DFT results

| compound | space group | case | measured | theory | result |
|---|---|---|---|---|---|
| (010)-oriented RbAuSeS₂ surface | C2/c, #15 | d_slab = 12.4 Å | - | r²SCAN+D4 | ionisation energy 4.62 eV |
| MgAgCl3 | P-31m | - | - | DFT (PBEsol) | isotropic shear modulus μ (Hill approximation) 6.35 GPa; polycrystalline Young's modulus (Hill) 17.61 GPa; elastic constant C11 61.51 GPa; elastic constant C12 31.84 GPa; elastic constant C13 11.81 GPa |
| In4N2PSb | Amm2 | As substituting for Sb, 1 in 4 | - | r2SCAN meta-GGA | unit-cell parameter a 3.760 angstrom; lattice parameter b 7.962 angstrom; cell parameter along the c axis 11.50 angstrom; average distance from the impurity site to the 4 nearest atoms 2.563 angstrom; per-atom volume change ΔV/V0 -2.533 % |
| PdBiSe | P213 | - | a = 6.432 Å, density = 9.86 g/cm³ (padmaite) | r2SCAN meta-GGA | unit-cell parameter a 6.501 angstrom; density ρ 9.534 g/cm3; average distance from each atom to its closest neighbor 2.682 angstrom; mean interatomic distance between selenium and its 4 nearest neighbouring atoms 2.678 angstrom |